Computed values

## trigonal AlGaN₂ [P3m1], -1.5% isotropic strain within the (0001) plane
PET-OMat-S (machine-learned potential) results
V/N: 10.9 Å³/atom

## In2GaAlO6 [P-6m2]
PBE results
directionally averaged hole effective mass (harmonic mean): 1.824 m0

## GeHgSe₃, two-dimensional (2D) nanosheet
PBEsol results
density of states within about 0.2 eV of the Fermi energy: 0.502 states/eV per atom

## orthorhombic Ni₂Pt [Immm]
PBEsol results
density of states within about 0.2 eV of the Fermi energy: 1.488 states/eV per atom
Fermi velocity averaged over the Fermi surface: 2.724 10⁵ m/s
electron spin polarization in an energy window around EF: -68.03 %
maximum spin magnetic moment on a single atom: 0.710 μB

## trigonal C₂MoTa₂V [P3m1]
PET-OMAD-S (machine-learned potential) results
K0: 238 GPa

## Ti2AgCu [P4mm]
EAM (force field) results
remark: doubtful: it relaxed to a cell whose proportions differ from the given one's by over 8%
V/N: 16.4 Å³/atom

## tetragonal BaO₆PbZr₂ [P4/mmm], -3% [110] uniaxial strain
PET-OMat-S (machine-learned potential) results
V/N: 14.7 Å³/atom

## HfZrSnS6 [P3m1], +1% biaxial strain in the (0001) plane
PBE+D3(BJ) results
calculated band gap: 0.81 eV

## hexagonal AlC₂Ta₃ [P6₃/mmc]
PET-MAD-S 1.6 (machine-learned potential) results
V/N: 13.2 Å³/atom
expt.: volume = 13.18 Å³/atom (293 K, diffraction)

## cubic GeO₆OsSr₂ [Fm3̄m]
r2SCAN results
ΔHf: -2.15 eV atom⁻¹

## tetragonal LaLu₂O₆Y [P4/mmm]
r2SCAN results
ΔHf: -3.26 eV atom⁻¹

## orthorhombic Cd₂HgS₃ [Imm2], -2.25% isotropic strain within the (001) plane
PBE results
V/N: 26.2 Å³/atom

## orthorhombic AgH₂NaO₂ [P2₁2₁2], +2% [100] uniaxial strain
PBE results
calculated direct band gap: 2.235 eV

## hexagonal CNRuTi [P6₃mc]
PBEsol results
density of states within about 0.2 eV of the Fermi energy: 0.452 states/eV per atom

## MgSO4 [Cmcm]
PBE0@PBE results
calculated direct band gap: 8.776 eV

## rhombohedral AgNbS₃ [R3c], under uniaxial strain of +3.6% in the [11̄00] direction, other dimensions fixed
HSE06@PBE results
calculated direct band gap: 1.261 eV

## B2 AlNi, in the NiMn lattice
RPBE results
magnetization M: 0.00 μB per atom

## rhombohedral CoFe₂Pd [R3̄m]
PET-OMat-S (machine-learned potential) results
V/N: 12.6 Å³/atom

## orthorhombic CoH₆V₂Y [Amm2]
PET-OMat-S (machine-learned potential) results
lowest zone-center optical phonon frequency (negative if imaginary): -544.5 cm⁻¹

## hexagonal HfN [P6₃/mmc], +1.2% [0001] uniaxial strain
PBE results
density of states within about 0.2 eV of the Fermi energy: 0.275 states/eV per atom
E(ε) − E(0): 2.562 meV/atom
σ (uniaxial, tension positive): 5.933 GPa

## tetragonal CFe₄SnTi₂ [P4/mmm]
PBEsol results
a: 3.977 Å
lattice constant c: 5.785 Å
ρ: 8.162 g/cm^3
mean nearest-neighbour (NN) spacing: 2.419 Å

## orthorhombic KLaO₄V [Pbcm]
PBE+U results
V/N: 14.4 Å³/atom

## cubic BaO₃Ti, -3% [111] uniaxial strain
PBEsol results
calculated band gap: 1.68 eV
expt.: unstrained BaO3Ti (Pm-3m): band gap = 3.41 eV (thermal gap from high-temperature equilibrium conductivity (above 600 C), conductivity minimum vs PO2)

## WMoO6 [P4/mmm], at 3 GPa
LDA results
density of states within about 0.2 eV of the Fermi energy: 0.077 states/eV per atom